Calculations on Pt₂Pd₃Ge₂Si₃ (P3m1, no. 156) with PBEsol yield a volume per atom of 17 Å³/atom. With SCAN, we obtain for Hf₂TiWN₄ (P2/m, no. 10) a calculated band gap Eg of 0.0 eV. Calculations on FeRhAl₂ (Fm3̄m, no. 225) with PET-OMat-S (machine-learned potential) yield a volume per atom of 13 Å³/atom. With SevenNet-l3i5 (machine-learned potential), we obtain for VTaSi₄ (Amm2, no. 38) an E_form of -0.4 eV/atom. Calculations on PdNi₃Si₄ (Pm, no. 6) (+1.2% [001] uniaxial strain) with PBE yield a calculated band gap Eg of 0.0 eV. Calculations on a sheet of HfVSe2Te2 with HSE06 yield a calculated band gap Eg of 0.0 eV. With PBE, we obtain for In₂GaAlSbAs₃ (Cm, no. 8) (-3% [100] uniaxial strain) (remark: doubtful: so small a gap may close between the k-points) a calculated band gap Eg of 0.0 eV. Calculations on In₂GaAlS₆ (P6̄m2, no. 187) with LDA yield a calculated band gap Eg of 0.2 eV. Calculations on Ba2Ca3As2O2 (I4/mmm) with PET-OMat-S (machine-learned potential) yield an arithmetic mean of the Voigt and Reuss shear moduli of 26.57 GPa, a Young's modulus E in the Hill approximation of 66.06 GPa, a stiffness matrix element C11 of 95.76 GPa, a stiffness matrix element C12 of 40.70 GPa, a stiffness matrix element C13 of 18.22 GPa and a stiffness matrix element C33 of 59.00 GPa. Calculations on CdHg₂Zn₅S₈ (Pm, no. 6) with LDA yield a volume per atom of 21 Å³/atom. With PBEsol, we obtain for an ultrathin sheet of Mo₄Se₇S (ε_biax = -1% in plane) (remark: doubtful) an electron affinity (EA) of 3.7 eV. With PET-MAD-S 1.6+D3(BJ) (machine-learned potential), we obtain for Hf₃ZrO₈ (P4̄2m, no. 111) ((001) biaxial strain, ε∥ = -3.6%, ε⊥ = 0) (remark: without LO-TO splitting) a highest phonon wavenumber at q = 0 (without LO–TO splitting) of 793 cm⁻¹. With PBEsol, we obtain for AgInCr₄Se₈ (F4̄3m, no. 216) (-1.5% equibiaxial strain in (111)) a total magnetic moment per atom of 0.9 μB per atom. With PBE, we obtain for NbNi3 (Pmmn) (-2% biaxial strain in the (001) plane) a volume per atom of 12 Å³/atom. Experiment gives unstrained NbNi3 (Pmmn) a volume of 12.44 Å³/atom (diffraction). Calculations on an ultrathin sheet of MoTe₂ (+0.8% in-plane uniaxial strain perpendicular to the shortest lattice vector) with LDA yield an electron affinity (EA) of 4.0 eV. With revTPSS, we obtain for ZrMoN₂ (P4/mmm, no. 123) a calculated band gap Eg of 0.0 eV.